Q: What does MACE-MPA-0+D3(BJ) (machine-learned potential) give for 2H-WSe2 (P63/mmc) (-0.8% uniaxial strain along [1-100])?
A: The energy relative to the unstrained structure is 0.781 meV/atom and the axial stress under uniaxial loading (tensile positive) is -1.536 GPa.

Q: What does DFT (PBE) give for Nb5VN3 (#8) (biaxially strained by -1.5% in the (001) plane)?
A: The first-shell Nb bond distance (max.) is 2.196 Å and the (001) out-of-plane strain is 1.260 %.

Task: estimate the DFT (PBE) result for PdAg4Cd2In (#166).
Answer: mass per unit volume 9.637 g/cc, ⟨dNN⟩ 2.851 Å, unit-cell edge length a 4.724 Å, lattice constant c 23.47 Å and average of the 8 shortest interatomic distances from the In site 2.920 Å

Q: What does r2SCAN meta-GGA give for LiCu2 (#164)?
A: The average volume per atom is 11.9 Å3/atom.

When Rb2TeBr6 (Fm-3m) is measured, a = 10.713 Å (X-ray diffraction).
Q: What does DFT (PBE) give for vacancy-ordered double perovskite Rb2TeBr6?
A: The mass per unit volume is 3.781 g/cc, the ⟨dNN⟩ is 3.003 Å, the unit-cell edge length a is 11.10 Å and the average Br-site bond length (first coordination sphere) is 2.740 Å.

Task: estimate the DFT (PBEsol) result for CdZnSe2 (#156).
Answer: lowest ω_opt(Γ) (< 0 if imaginary) 38.01 cm⁻¹

Q: What does MACE-MPA-0 (machine-learned potential) give for GaAlSe3 (#167)?
A: The lowest ω_opt(Γ) (< 0 if imaginary) is -71.58 cm⁻¹.

Q: What does DFT (PBE) give for InAlN2 (#156) (uniaxial strain ∥ [0001]: +0.5%)?
A: The average volume per atom is 13.3 Å3/atom.

Q: What does vdW-DF2 give for Hf3Zr4N7 (#71) (in the Hf3Ti4N7 lattice)?
A: The calculated band gap is 0.00 eV.

Experiment gives RuAl2 (Fddd) a density of 6.206 g/cm³ (X-ray).
Q: What does DFT (PBEsol) give for RuAl2 (#139)?
A: The unit-cell edge length a is 3.122 Å, the lattice constant c is 8.424 Å, the mass per unit volume is 6.272 g/cc and the ⟨dNN⟩ is 2.582 Å.

Task: estimate the DFT-LDA result for RuSe2 (#194) (remark: doubtful: it includes the strain energy of another functional's geometry).
Answer: relative energy (pyrite phase = 0) 379.9 meV/atom

Q: What does DFT (PBE) give for HfSiCSn (#156)?
A: The formation energy per atom is 0.56 eV atom⁻¹.

As measured, Co2Si (C37, Pnma) has a density of 7.28 g/cm³.
Task: estimate the DFT (PBEsol) result for Co2Si (#194).
Answer: mass per unit volume 7.833 g/cc, ⟨dNN⟩ 2.285 Å, unit-cell edge length a 3.847 Å, lattice constant c 4.830 Å and average Co-site bond length (first coordination sphere) 2.473 Å

Task: estimate the PBE+D3(BJ) result for BaZrTe6 (#38) (biaxially strained by +1.5% in the (001) plane).
Answer: average DOS within approximately ±0.2 eV of the Fermi level 0.437 states/eV per atom, energy relative to the unstrained structure 5.920 meV/atom and half-trace of the in-plane stress tensor (compression negative) 1.881 GPa

Task: estimate the DFT (PBE) result for TaW2MoP4 (#25) (uniaxial ε_[100] = +3%, ε⊥ = 0).
Answer: ⟨dNN⟩ 2.489 Å, minimum first-shell distance around W 2.493 Å and first-shell W bond distance (max.) 2.516 Å

Q: What does optB88-vdW give for RbLaF4 (#166) (biaxially strained by -0.8% in the (0001) plane) (remark: doubtful)?
A: The hole eff. mass (directional harmonic avg.) is 4.342 mₑ.